DFT results

DFT-PBE predicts that Sn2ZnCuO6 in R3 has a lattice constant a of 5.336 Å, a lattice constant c of 14.22 Å, a density of 6.566 g/cm³ and a mean distance to the nearest neighbour of 2.051 Å.

Experiment gives unstrained Al2Li3 (R-3m) a = 4.482, c = 14.18 Å (powder X-ray diffraction). DFT-PBEsol predicts that Al2Li3 in R-3m (+2% biaxial strain in the (0001) plane) has a lattice constant a of 4.530 Å, a lattice constant c of 14.09 Å, a density of 1.488 g/cm³, a mean distance to the nearest neighbour of 2.755 Å, a shortest distance from Li to its first shell of neighbours of 2.740 Å and a longest distance from Li to its first shell of neighbours of 3.266 Å.

DFT-PBEsol predicts that Mo2Zr3N5 in R-3m has a lattice constant a of 3.168 Å, a lattice constant c of 37.87 Å, a density of 8.109 g/cm³, a mean distance to the nearest neighbour of 2.212 Å, a shortest distance from Mo to its first shell of neighbours of 2.191 Å and a longest distance from Mo to its first shell of neighbours of 2.195 Å.

DFT-PBEsol predicts that CdZnO2 in P3m1 (-2% uniaxial strain along [0001]) has a lattice constant a of 3.413 Å, a lattice constant c of 11.03 Å, a density of 6.262 g/cm³, a mean distance to the nearest neighbour of 2.037 Å, a shortest distance from O to its first shell of neighbours of 1.941 Å and a longest distance from O to its first shell of neighbours of 2.201 Å.

DFT-PBEsol gives Nb2HfCN2 in Immm a lattice constant a of 3.151 Å, a lattice constant b of 4.462 Å, a lattice constant c of 9.389 Å, a density of 10.17 g/cm³ and a mean distance to the nearest neighbour of 2.194 Å.

r2SCAN+D3(BJ) gives Sn4S3Se4Te in P3m1 (-3% uniaxial strain along [0001]) a lattice constant a of 3.803 Å, a lattice constant c of 24.06 Å, a density of 5.589 g/cm³, a mean distance to the nearest neighbour of 2.673 Å, a shortest distance from S to its first shell of neighbours of 2.610 Å and a longest distance from S to its first shell of neighbours of 2.615 Å.

PBE+U predicts that Ru2Mn2O7 in Fd-3m has a lattice constant a of 9.991 Å.

DFT-PBE gives MoW5N6 in P-6m2 (+1.5% biaxial strain in the (0001) plane) a lattice constant a of 2.913 Å, a lattice constant c of 17.24 Å, a density of 14.40 g/cm³, a mean distance to the nearest neighbour of 2.199 Å, a shortest distance from Mo to its first shell of neighbours of 2.251 Å and a longest distance from Mo to its first shell of neighbours of 2.251 Å.

DFT-PBE gives TaLaBa2O6 in R-3 (at 8 GPa) a lattice constant a of 6.097 Å, a lattice constant c of 14.53 Å, a density of 7.354 g/cm³, a mean distance to the nearest neighbour of 2.164 Å, a shortest distance from O to its first shell of neighbours of 1.996 Å and a longest distance from O to its first shell of neighbours of 1.996 Å.

DFT (r2SCAN) gives VNb2N3 in C2/m a lattice constant a of 12.02 Å, a lattice constant b of 2.918 Å, a lattice constant c of 7.400 Å, a density of 7.722 g/cm³, a mean distance to the nearest neighbour of 2.123 Å and a β of the conventional cell of 112.5 °.

In the lab, GaPO4 (P3121) shows a = 4.899, c = 11.034 Å (293 K, diffraction) and a density of 3.567 g/cm³ (trigonal). DFT (LDA) predicts that quartz-type gallium orthophosphate has a lattice constant a of 4.831 Å, a lattice constant c of 10.96 Å, a density of 3.702 g/cm³, a mean distance to the nearest neighbour of 1.580 Å, a shortest distance from O to its first shell of neighbours of 1.535 Å and a longest distance from O to its first shell of neighbours of 1.536 Å.

DFT-PBE predicts that HfGeSi4N8 in I-4 (-3% biaxial strain in the (001) plane) has a lattice constant a of 6.565 Å, a lattice constant c of 6.982 Å, a density of 5.248 g/cm³, a mean distance to the nearest neighbour of 1.768 Å, a shortest distance from Hf to its first shell of neighbours of 1.997 Å and a longest distance from Hf to its first shell of neighbours of 1.997 Å.

DFT-PBEsol predicts that Pd2Co3 in I4/mmm (no spin) has a lattice constant a of 2.587 Å, a lattice constant c of 17.68 Å, a density of 10.94 g/cm³ and a mean distance to the nearest neighbour of 2.488 Å.

DFT-PBE predicts that Al3AsSb2 in P-4m2 (+2.25% uniaxial strain along [001]) has a lattice constant a of 4.264 Å, a lattice constant c of 18.58 Å, a density of 3.928 g/cm³, a mean distance to the nearest neighbour of 2.614 Å, a shortest distance from As to its first shell of neighbours of 2.548 Å and a longest distance from As to its first shell of neighbours of 2.549 Å.

DFT-PBE gives BiAgPCl in Pm (at 1.5 GPa) a lattice constant a of 3.946 Å, a lattice constant b of 4.087 Å, a lattice constant c of 11.54 Å, a density of 6.937 g/cm³, a mean distance to the nearest neighbour of 2.657 Å and a mean distance from the Bi site to its first shell of neighbours of 2.951 Å.

In experiments on Co3ScB2 (P6/mmm), a = 4.864, c = 2.997 Å (diffraction). DFT-PBE predicts that Co3ScB2 in P6/mmm has a lattice constant a of 4.898 Å, a lattice constant c of 2.957 Å, a density of 6.577 g/cm³ and a mean distance to the nearest neighbour of 2.176 Å.

DFT-PBE gives Al4As3Sb in R3m (-2% biaxial strain in the (0001) plane) a lattice constant a of 4.058 Å, a lattice constant c of 41.05 Å, a density of 3.867 g/cm³, a mean distance to the nearest neighbour of 2.495 Å, a shortest distance from Sb to its first shell of neighbours of 2.586 Å and a longest distance from Sb to its first shell of neighbours of 2.676 Å.

DFT-PBEsol predicts that IrPt3Ge2Si2 in Pm (+1.5% biaxial strain in the (010) plane) has a lattice constant a of 5.672 Å, a lattice constant b of 3.560 Å, a lattice constant c of 6.118 Å, a density of 13.16 g/cm³, a mean distance to the nearest neighbour of 2.448 Å and a shortest distance from Ir to its first shell of neighbours of 2.405 Å.

Experiment gives unstrained NbSe2 (3R, R3m) a = 3.45, c = 18.88 Å (phase reported at Nb excess x about 0.11). Experiment gives unstrained NbSe2 (P63/mmc) a density of 6.3 g/cm³. PBE+D3(BJ) gives 3R-niobium(IV) selenide in R3m (-4.5% biaxial strain in the (0001) plane) a lattice constant a of 3.262 Å, a lattice constant c of 18.88 Å, a density of 7.181 g/cm³, a mean distance to the nearest neighbour of 2.563 Å, a shortest distance from Nb to its first shell of neighbours of 2.562 Å and a longest distance from Nb to its first shell of neighbours of 2.565 Å.

As measured, unstrained TiO2 (rutile, P42/mnm) has a density of 4.24 g/cm³ (specific gravity). DFT-PBE gives TiO2 in P3221 (-0.8% biaxial strain in the (0001) plane) a lattice constant a of 5.710 Å, a lattice constant c of 6.390 Å, a density of 2.205 g/cm³, a mean distance to the nearest neighbour of 1.820 Å, a shortest distance from Ti to its first shell of neighbours of 1.820 Å and a longest distance from Ti to its first shell of neighbours of 1.820 Å.

Experimentally, LiMnPO4 (Pnma) has a = 10.419, b = 6.088, c = 4.73 Å (150 K, four-circle X-ray diffraction, on the paper's own axes). PBE+U gives lithiophilite (LMP) a lattice constant a of 10.57 Å, a lattice constant b of 6.166 Å and a lattice constant c of 4.788 Å.

DFT-PBEsol gives Ti2PbCaO6 in Pmm2 a lattice constant a of 3.744 Å, a lattice constant b of 7.571 Å, a density of 5.756 g/cm³ and a mean distance to the nearest neighbour of 1.959 Å.

When unstrained BPO4 (I-4) is measured, the density is 2.81 g/cm³. PBE+D3(BJ) predicts that boron orthophosphate (BPO4) in I222 (-1.5% uniaxial strain along [100]) has a lattice constant a of 4.163 Å, a lattice constant b of 4.482 Å, a lattice constant c of 7.441 Å, a density of 2.530 g/cm³, a mean distance to the nearest neighbour of 1.511 Å and a shortest distance from B to its first shell of neighbours of 1.501 Å.

DFT-PBE gives Ni2Mo2W in C2/m (-1% uniaxial strain along [100]) a lattice constant a of 8.717 Å, a lattice constant b of 2.638 Å, a lattice constant c of 6.688 Å, a density of 11.79 g/cm³, a mean distance to the nearest neighbour of 2.588 Å and a shortest distance from Mo to its first shell of neighbours of 2.575 Å.